Q: What does SevenNet-l3i5 (machine-learned potential) give for CdAl2GeO6 (R3)?
A: The volume per atom is 10.0 Å^3/atom.

Task: estimate the DFT (PBE) result for HfVSe4 (hafnium vanadium selenide) (P-3m1) ((0001) biaxial strain, ε∥ = +2%, ε⊥ = 0).
Answer: magnetic moment per atom 0.19 μ_B/atom

Q: What does optB88-vdW give for AlScHf2O7 (aluminum scandium hafnium oxide) (C2)?
A: The calculated lowest direct bandgap is 4.117 eV.

In the lab, Ag2O (Pn-3m) shows a density of 7.1 g/cm³ (293 to 298 K).
Q: What does DFT (PBE) give for silver oxide (Fm-3m)?
A: The ρ_calc is 7.941 g/cm³, the average nearest-neighbor distance is 2.506 Å, the lattice constant a is 5.787 Å and the mean bond length between the O site and its 8 nearest neighbours is 2.506 Å.

In experiments on unstrained SrAg2Si2 (I4/mmm), the volume is 20.11 Å³/atom (diffraction).
Q: What does revPBE give for SrAg2Si2 (strontium silver silicide) (I4/mmm) ((001) biaxial strain, ε = +2%)?
A: The volume per atom is 21.6 Å^3/atom.

Task: estimate the DFT (PBEsol) result for Hf3SiO8 (Pmmm).
Answer: ρ_calc 9.644 g/cm³, average nearest-neighbor distance 2.057 Å, lattice constant a 3.552 Å, unit-cell parameter b 4.920 Å, c lattice constant 6.812 Å and mean bond length between the Si site and its 8 nearest neighbours 2.033 Å

Task: estimate the HSE06@PBE result for BeZnSe2 (P3m1) (+1.5% shear strain between [1-100] and [0001]).
Answer: calculated band-gap energy 3.34 eV

In the lab, unstrained PbS (Fm-3m) shows a Poisson's ratio of 0.27 (295 K, Voigt-Reuss-Hill average of measured elastic constants).
Task: estimate the rev-vdW-DF2 result for lead sulfide (Fm-3m) (at the lattice parameters of PbSe).
Answer: Hill-averaged Poisson ratio 0.206

Q: What does PBE+D3(BJ) give for bismuth tellurochloride (P63mc) ((0001) biaxial strain, ε = +3%)?
A: The frequency of the lowest Γ-point optical mode (negative values denote imaginary frequencies) is 18.81 cm^-1.

Q: What does DFT (PBE) give for CoAuC2Se2 (Pc)?
A: The volume per atom is 13.8 Å^3/atom.

Q: What does PBE+D3(BJ) give for ZrTeSe (P3m1)?
A: The E_f is -1.12 eV/atom.

Q: What does GLLB-SC give for a 2D slab of PbSnS2 (lead tin sulfide) (biaxial strain ε∥ = +1.5%) (remark: doubtful)?
A: The electron effective mass is 0.24 m₀.